Calculations on IrKS2(11-20) (P-3m1) (t_film = 14.7 Å) with r²SCAN+SOC (remark: doubtful: it includes the strain energy of another functional's geometry) yield a surface energy of 0.91 J/m².
Calculations on AuBaBiSe3(010) (P21/m) (t_film = 6.4 Å) with r2SCAN (remark: doubtful: it includes the strain energy of another functional's geometry) yield a surface energy of 0.46 J/m².
With HSE06, we obtain for the point defect Zr_Ta (next to 6 Nb, 6 Ta and 2 W) in Nb5Ta5W2 (C2/m) (1 of 15 replaced) a density of states within about 0.4 eV of the Fermi level of 0.958 states/eV per atom.
Calculations on the point defect N_O (site 1 of 3) in O5SeU (P21/m) (1 of 20 replaced) with HSE06+D3(BJ) yield a calculated widest gap near the Fermi level of 2.877 eV, a calculated gap between filled and empty levels of 2.877 eV, a net spin moment of the cell of 1 μB and a largest spin moment on one atom of 0.619 μB.
With r²SCAN+SOC, we obtain for IrB (Cmcm) a formation energy of -0.23 eV per atom.
With HSE06, we obtain for the point defect S_N (site 5 of 6) in BaN3W (P1) (1 of 18 replaced) a calculated widest gap near the Fermi level of 1.128 eV and a calculated gap between filled and empty levels of 0.000 eV.
With PBEsol, we obtain for a slab cut parallel to the (11-20) plane of LiPbYb (~10 Å thick, outermost Li replaced by Au) (remark: doubtful) a density of states within about 0.2 eV of the Fermi level of 2.677 states/eV per atom.
Calculations on AgAl3Cu4(11-20) (P3m1) (t_film = 5.5 Å) with r2SCAN (remark: doubtful: the k-mesh, or the interpolation on it, may be too coarse) yield a density of states within about 0.2 eV of the Fermi level of 0.361 states/eV per atom.
Calculations on BiGa2Sn2(100) (P4/mbm) (t_film = 8.6 Å) with r²SCAN+SOC yield a density of states within about 0.2 eV of the Fermi level of 0.453 states/eV per atom.
Calculations on the point defect Cd_In (next to 4 Ga and 8 In) in BiGaIn6 (P4/mmm) (1 of 24 replaced) with r2SCAN (remark: doubtful) yield a substitution energy of 0.00 eV.
Calculations on CoNbSi(001) (P4/nmm) (t_film = 18.5 Å) with MACE-MPA-0 (machine-learned potential) yield a surface energy of 2.37 J/m².
Calculations on HfNi2Ti2Zr3 (I4mm) with PET-OMat-S (machine-learned potential) yield a shear modulus (Hill average) of 37.69 GPa, a Young's modulus (Hill average) of 101.8 GPa, a highest zone-centre vibration of the computed cell of 238.5 cm⁻¹, an energy of mixing from Hf2TiNi and Zr2TiNi in the P4/mmm structure of -0.799 meV/atom, a Poisson's ratio (Hill average) of 0.351 and a longitudinal speed of sound in a polycrystal of 4.634 km/s.
With PBEsol, we obtain for BaGaPd2 (P63/mmc) a bulk modulus of 60 GPa.
With HSE12s, we obtain for the point defect V_Pt[0] in AuMg3Pt2 (P4/mmm) (54 atoms/cell) a density of states within about 0.4 eV of the Fermi level of 0.219 states/eV per atom.
Calculations on the point defect As_i[0] in As2GaIn (R3) (32 atoms/cell) with HSE06 yield a calculated gap between filled and empty levels of 0.000 eV.
Calculations on ZrMnZn3Cu (R3m) with r2SCAN yield an orbital moment of the most magnetic element of 0.006 μB, an energy of mixing from ZrMnZn4 and ZrMnCu4 in the F-43m structure of -27.34 meV/atom, a Poisson's ratio (Hill average) of 0.284, a longitudinal speed of sound in a polycrystal of 4.976 km/s, a transverse speed of sound in a polycrystal of 2.732 km/s and an elastic Debye temperature of 370.0 K.
Calculations on NiPo(10-10) (P63/mmc) (t_film = 14.4 Å) with LDA yield a work function of 4.56 eV.
With HSE06, we obtain for La2PSr (R3m) a calculated band gap of 0.00 eV.
With HSE12s, we obtain for CaSr3Zn2(110) (P4/mmm) (t_film = 8.2 Å) (remark: doubtful: it includes the strain energy of another functional's geometry) a surface energy of 0.47 J/m².
With PBEsol, we obtain for AuS2SeThTl (Cmcm) a density of 8.371 g/cm³, a mean distance to the nearest neighbour of 2.678 Å, a lattice constant a of 4.121 Å, a lattice constant b of 13.94 Å, a lattice constant c of 10.73 Å and a mean distance from Se to its 3 nearest neighbours of 2.768 Å.
Calculations on Ni substituting for Li in β-LiPb (Pm-3m) (25% Ni) with HSE06 yield a density of states within about 0.4 eV of the Fermi level of 0.332 states/eV per atom.
Calculations on Al5Co4Ru (Cmmm) with r2SCAN yield a density of states within about 0.4 eV of the Fermi level of 0.308 states/eV per atom.
As measured, MgSe (Fm-3m) has a bulk modulus of 62.8 GPa (powder, energy-dispersive X-ray diffraction under pressure). Calculations on MgSe (I-43m) with PBEsol yield a bulk modulus of 35 GPa.
With r2SCAN, we obtain for In6Ir (P4/mmm) a density of states within about 0.4 eV of the Fermi level of 0.439 states/eV per atom.
Calculations on Ca4Mg(110) (I4/m) (t_film = 6.8 Å) with TM yield a density of states within about 0.2 eV of the Fermi level of 1.311 states/eV per atom.
Calculations on a neutral O vacancy in Mg3ZnO4 (P-43m) (32-atom cell, from the pure elements) with r2SCAN yield a formation energy of 5.96 eV.
With vdW-DF3-opt1, we obtain for CaGe3(100) (I4/mmm) (t_film = 7.6 Å) a work function of 3.72 eV.
Calculations on Al2NiRu2(110) (I4mm) (t_film = 8.3 Å) with HSE06 yield a work function of 4.97 eV.
Calculations on the (100) surface of ScTa2Ru (Immm) (9.5 Å film) with MGGAC yield a density of states within about 0.2 eV of the Fermi level of 0.974 states/eV per atom.
Calculations on FeGa2Ir2MgTi2 (P-4m2) with PBEsol yield a density of states within about 0.4 eV of the Fermi level of 0.461 states/eV per atom, a spin polarisation near the Fermi level of 28.13 % and a largest spin moment on one atom of 0.534 μB.
Calculations on F6Li2Pb(11-20) (P-31m) (t_film = 5.0 Å) with HISS yield an ionization energy of 11.23 eV.
With LDA, we obtain for K2SiH6 (P-3m1) a calculated smallest direct gap of 1.596 eV.